First-principles data

Formula & Symmetry & experiment & Theory & Calculated smallest direct gap [eV] & Hole mass (harmonic mean over directions) [m_e] \\
\hline
MgTe & R-3m, No. 166 & MgTe (F-43m): band gap 3.6 eV & HSE06+D3(BJ) & 2.893 & 0.375 \\